ZrVC in P2₁/m; r2SCAN; atomic volume: 14 Å³ per atom
CdPtAgAu₅ in Immm; r2SCAN; atomic volume: 17 Å³ per atom
AlNbO₄ in Cmmm, +3% uniaxial strain along [100]; PBEsol; atomic volume: 11 Å³ per atom
CuIrSnS₄ in Imma; PBEsol; atomic volume: 18 Å³ per atom
Ti₃CuAl₂ in P3m1; OFR2; atomic volume: 16 Å³ per atom
KNaSe in F-43m; PBEsol; atomic volume: 32 Å³ per atom [experiment: KNaSe (Pnma): volume = 28.00 Å³/atom (diffraction)]
TlNbOBr4 in C2; r²SCAN+rVV10; atomic volume: 27 Å³ per atom
Heusler HfNi₂Al; LAK; atomic volume: 14 Å³ per atom
IrPdGe₄ in P4/mmm; HSE06; atomic volume: 17 Å³ per atom
YCu₄Ga₂ in I4/mmm; PBEsol; atomic volume: 14 Å³ per atom
CsRb₂RhF₆ in R3̄; PBEsol; atomic volume: 20 Å³ per atom
Mo₄IrRh₃ in I4/mmm; r2SCAN; atomic volume: 15 Å³ per atom
Fe4AsP in Imma; HSE06 (remark: not the ground state; doubtful: it relaxed to a cell whose proportions differ from the given one's by over 8%); atomic volume: 14 Å³ per atom
YLuNb₂O₈ in I4̄; SevenNet-l3i5 (machine-learned potential); atomic volume: 13 Å³ per atom
CrB-type ScSi in Cmcm, -2% uniaxial strain along [010]; HISS; atomic volume: 18 Å³ per atom
KNdSe₂ in R3̄m; r2SCAN; atomic volume: 31 Å³ per atom